Computed values

Zr2ZnGa3 (space group R-3m) by r²SCAN => E_form -0.56 eV/atom
nickel orthovanadate (space group No. 64) by HSE06 => E_form -2.04 eV/atom
Ca-Rh-Al compound Ca2Rh3Al (space group No. 166) by r²SCAN => lattice parameter a 5.552 Å, c-axis length 11.96 Å, calculated density 6.486 g/cm3, nearest-neighbor distance averaged over all atoms 2.686 Å
IrRhCdPb (space group F-43m) by HSE06 => N(E) within ~0.2 eV of E_F 0.491 states/eV per atom, mean carrier speed at the Fermi energy 4.411 10⁵ m/s, C11 144.3 GPa, C12 173.5 GPa, C44 62.86 GPa
wolframite-type ScNbO4 (space group P2/c), +3% biaxial strain in the (001) plane, other dimensions held by r2SCAN0 => computed energy band gap 6.07 eV [expt.: unstrained ScNbO4 (monoclinic wolframite-type, P2/c): band gap = 4.8 eV (powder, UV-vis diffuse reflectance)]
InAl5GaP4Sb3 (space group No. 8) by HSE06 => cell volume per atom 24.5 Å³ per atom
Ta-Cu-Al compound TaCu2Al (space group No. 99) by r²SCAN => phonon-limited basal-plane resistivity at 300 K 12.24 μΩ cm, phonon-limited electrical resistivity ρ_c at 300 K 14.63 μΩ cm, electron-phonon interaction constant lambda 0.307, 300 K electron mean free path 9.657 nm
Tl2ZrCl4I2 (space group No. 12) by PET-OMAD-S (machine-learned potential) => cell volume per atom 31.4 Å³ per atom
Hf3SSe5 (space group No. 146) by rVV10 => hole effective mass (harmonic mean over directions) 0.480 m₀
SnSe (space group P3m1), +2.4% biaxial strain in the (0001) plane, other dimensions held by rVV10 (remark: doubtful: it relaxed to a cell whose proportions differ from the given one's by over 8%) => E(ε) − E(0) 6.228 meV/atom, ⟨σ_∥⟩ (tension positive) 1.390 GPa
AlInSi2S6 (space group No. 8), +1.2% uniaxial strain along [100] by r2SCAN+rVV10 => computed minimum vertical band gap 1.945 eV
cubic aluminum phosphide, +3.6% uniaxial strain along [111], other dimensions held by LDA => E(ε) − E(0) 13.47 meV/atom, stress along the uniaxial loading direction (positive for tension) 5.859 GPa
Pd-Cu-In-Sn compound Pd2Cu2InSn (space group No. 107), +1.6% biaxial strain in the (110) plane by r2SCAN+rVV10 => N(E) within ~0.2 eV of E_F 0.364 states/eV per atom, E(ε) − E(0) 5.253 meV/atom, ⟨σ_∥⟩ (tension positive) 3.153 GPa
ScZrSnC (scandium zirconium tin carbide) (space group No. 187) by PET-OMAD-S (machine-learned potential) => Voigt–Reuss–Hill shear modulus 66.90 GPa, Hill Young's modulus E_H 165.2 GPa, C11 195.6 GPa, C12 64.49 GPa, C13 52.32 GPa, C33 205.2 GPa
Rb3K3Hg3Te2Se (space group No. 44) by M08-HX => computed energy band gap 4.38 eV
HfSn2Se6 (hafnium tin selenide) (space group No. 148), +3.6% uniaxial strain along [11-20] by r2SCAN+D3(BJ) (remark: without LO-TO splitting) => ω_max(Γ) 232 cm-1